Calculated properties

Compound & Space group & System & expt. & Theory & Result \\
\hline
AlGaN2 & P4/mmm & -3% axial strain in the [001] direction & Al0.5Ga0.5N (alloy, P63mc): electronic permittivity = 4.4 (film, in the basal plane, infrared ellipsometry) & PBE & lowest optical-branch frequency at the BZ center (negative for an imaginary mode) 202.4 cm-1; average high-frequency dielectric constant 6.570 \\
OSb2Sr4 & I4/mmm & in the Sr4As2O lattice & - & MACE-MPA-0 (machine-learned potential) & lowest optical-branch frequency at the BZ center (negative for an imaginary mode) 69.95 cm-1 \\